Formula  Space group  Case  experiment  Theory  Remark  Result
SrPt2Cu3  P6/mmm  -  -  BEEF-vdW  -  density of states within about 0.2 eV of the Fermi level 0.366 states/eV per atom; shear modulus (Hill average) 43.12 GPa; Young's modulus (Hill average) 112.9 GPa; elastic constant C11 139.7 GPa; elastic constant C12 67.97 GPa; elastic constant C13 71.24 GPa
GaAl$_{3}$BP$_{5}$  R3m, #160  -  -  r2SCAN+rVV10  -  volume 18.7 Å³/atom
MgTeO4  I-4  on the lattice of MgSeO4  -  TASK  -  calculated band gap 4.94 eV
Zr$_{2}$PdIn  P4/mmm, #123  -  -  DFT (PBEsol)  -  phonon-limited resistivity at 300 K 24.7 μΩ cm
ordered BaScAgS$_{2}$Te$_{0.5}$Se$_{0.5}$  Amm2, #38  -  -  RS-DDH  -  calculated band gap 1.56 eV
AgBSeS  Cc, #9  -  -  RPA@r2SCAN  -  energy of mixing from AgBS2 and AgBSe2 in the C2/c structure 2.849 meV/atom
MgCd2HgTe4  P-42m  at 4 GPa  -  MACE-MPA-0 (machine-learned potential)  -  volume 33.2 Å³/atom
ordered MgZn$_{0.75}$Cd$_{0.25}$In  P-43m, #215  -  -  PET-OMat-S (machine-learned potential)  -  bulk modulus 43 GPa
PtNO$_{2}$F$_{6}$  Cmmm, #65  at 4.5 GPa  -  r2SCAN+D3(BJ)  -  change in volume -11.68 %
Pb$_{2}$HgSn$_{2}$S$_{5}$  R-3m, #166  -  -  PET-OMat-S (machine-learned potential)  -  energy of formation -0.38 eV/atom
cubic Cl6Cs2GeMg  Fm-3m  -  -  HSE06 hybrid DFT  -  density 3.379 g/cm³; mean distance to the nearest neighbour 2.778 Å; lattice constant a 10.42 Å; mean distance from the Mg site to its 6 nearest neighbours 2.533 Å
Ba2SrCa7Mg2  I4mm  -  -  DFT (PBEsol)  -  longitudinal speed of sound in a polycrystal 3.447 km/s; transverse speed of sound in a polycrystal 1.900 km/s; elastic Debye temperature 182.7 K
ordered Al$_{0.5}$In$_{0.5}$OCl  Pmm2, #25  -  -  r2SCAN+rVV10  doubtful: it includes the strain energy of another functional's geometry  energy of formation -2.12 eV/atom
Sn$_{2}$Pb$_{3}$Si$_{3}$  Cmm2, #35  under biaxial strain of +0.5% in the (001) plane  -  PBEsol+D3(BJ)  -  density of states within about 0.2 eV of the Fermi level 0.167 states/eV per atom
ordered Zn$_{2}$Ta$_{0.5}$Nb$_{0.5}$N$_{3}$  Cm, #8  -  -  r2SCAN meta-GGA  -  mean distance from Ta to its 4 nearest neighbours 1.948 Å; mean distance from Nb to its 4 nearest neighbours 1.954 Å
HP1-silicon disulfide  -  -  SiS2 (bulk chain structure of edge-sharing tetrahedra, Ibam): highest zone-centre phonon = 630 cm⁻¹ (Raman)  r2SCAN+D3(BJ)  without LO-TO splitting  top optical phonon 606 cm-1
Ti$_{2}$HfVGe$_{2}$  P-4m2, #115  -  -  r2SCAN meta-GGA  -  calculated band gap 0.00 eV
ordered In$_{0.25}$Ga$_{0.5}$Al$_{0.25}$P$_{0.75}$Sb$_{0.25}$  Cm, #8  -  -  PET-OMAD-S (machine-learned potential)  -  energy of formation -0.26 eV/atom
Pt$_{2}$CuZn  Cmmm, #65  -  -  PET-OMat-S (machine-learned potential)  -  energy of formation -0.37 eV/atom
ScCu4Au  F-43m  -  -  SevenNet-0 (machine-learned potential)  without LO-TO splitting  top optical phonon 314 cm-1
NbVAl$_{6}$  P4/mmm, #123  -  -  PBEsol+DMFT  -  largest lasting moment of a d shell in the paramagnet 0.162 μB; largest instantaneous moment of a d shell 1.839 μB; mass enhancement of the quasiparticles 1.183
ZnPSe$_{3}$  R-3, #148  -  -  rVV10  -  hole mass (harmonic mean over directions) 0.680 m_e; shear modulus (Hill average) 15.19 GPa; Young's modulus (Hill average) 39.37 GPa; elastic constant C11 88.60 GPa; elastic constant C12 36.64 GPa; elastic constant C13 11.21 GPa
Sr$_{2}$CdO$_{2}$ClBr  I4mm, #107  -  -  HSE06 hybrid DFT  -  calculated smallest direct gap 4.257 eV; hole mass (harmonic mean over directions) 0.590 m_e
cristobalite-type PNO  I2$_{1}$2$_{1}$2$_{1}$, #24  under biaxial strain of -1% in the (010) plane  -  r2SCAN meta-GGA  -  longest distance from N to its first shell of neighbours 1.558 Å; strain normal to the (010) plane 0.044 %
NaIn$_{2}$I$_{3}$  Immm, #71  -  -  BLYP  -  mean electronic relative permittivity 4.828; long-wavelength refractive index (mean over directions) 2.197
YCuAs  P63/mmc  -  -  optB88-vdW  -  density of states within about 0.2 eV of the Fermi level 0.629 states/eV per atom
BeZn$_{3}$S$_{4}$  I-42m, #121  -  -  DFT (PBEsol)  -  lowest optical phonon at the zone centre (negative if imaginary) 99.97 cm⁻¹; mean electronic relative permittivity 5.920; long-wavelength refractive index (mean over directions) 2.433; birefringence (extraordinary less ordinary index) -0.009
Sn3SeS5  R3  -2.25% uniaxial strain along [11-20]  -  r2SCAN-L  -  calculated smallest direct gap 1.492 eV
Mg3Y2La  P4/mmm  -  -  HSE06 hybrid DFT  -  energy of formation -0.14 eV/atom
ordered Sr$_{0.75}$Ca$_{0.25}$O  Cmmm, #65  -  -  r2SCAN meta-GGA  doubtful  mean lattice thermal conductivity at 300 K 7.184 W/(m K); mean lattice thermal conductivity at 300 K with a single isotope of each element 7.203 W/(m K)
ordered BeSnP$_{1.5}$As$_{0.5}$  C2, #5  under biaxial strain of +1.2% in the (001) plane  -  r2SCAN meta-GGA  -  lowest optical phonon at the zone centre (negative if imaginary) 99.86 cm⁻¹
Cs2Cd2SSe2  C2/m  -  -  RS-DDH  -  calculated band gap 2.88 eV